Simulation summary

(10-10)-oriented AlNW<sub>2</sub> surface (space group P6<sub>3</sub>/mmc, #194), 9.8 Å thick by r²SCAN (remark: doubtful: it includes the strain energy of another functional's geometry) => surface energy per unit area 2.52 J m-2
MoSe<sub>4</sub>W (space group Cc, #9) by HSE06@PBE => calculated smallest valence-to-conduction band gap at the same k-point 1.439 eV [observed: MoSe4W (alloy, P63/mmc): smallest direct gap 1.56 eV (optical absorption at room temperature)]